First-principles data

Task: estimate the DFT-r2SCAN result for TiPtCu4 [F-43m] (shear strain of +4.5% between the [110] and [001] directions).
Answer: lowest zone-centre optic mode frequency (negative when imaginary) 69.26 cm⁻¹

Task: estimate the MS-B86bl result for LaCu2BiO2Se2 [P4mm].
Answer: enthalpy of formation -1.24 eV atom⁻¹

Task: estimate the DFT-PBEsol result for Mg2TiO4 [P-3m1] (+4.5% shear strain between [1-100] and [0001]).
Answer: static dielectric constant ε0 10.1
Measurements on unstrained Mg2TiO4 (Fd-3m) find a static permittivity of 16 (ceramic).

Task: estimate the r2SCAN+D3(BJ)-ATM result for ZnCd2C3N6 [C2/m] (+2% biaxial strain in the (010) plane).
Answer: static dielectric constant ε0 16.3

Task: estimate the r2SCAN+SOC result for SrZn5 [P6/mmm].
Answer: atomic volume 18.2 Å3/atom
As measured, SrZn5 (Pnma) has a volume of 19.59 Å³/atom (diffraction).

Task: estimate the PET-MAD-S 1.6 (machine-learned potential) result for Zr2AlC [R3m].
Answer: atomic volume 17.4 Å3/atom

Task: estimate the PET-OMat-S (machine-learned potential) result for SrSnTeO6 [P312].
Answer: GH 43.71 GPa, polycrystalline Young's modulus (Hill) 112.5 GPa, stiffness matrix element C11 202.8 GPa, stiffness matrix element C12 94.51 GPa, stiffness matrix element C13 45.48 GPa and stiffness matrix element C33 94.82 GPa

Q: What does rSCAN give for TiGeO4 [Cmmm]?
A: The atomic volume is 9.9 Å3/atom.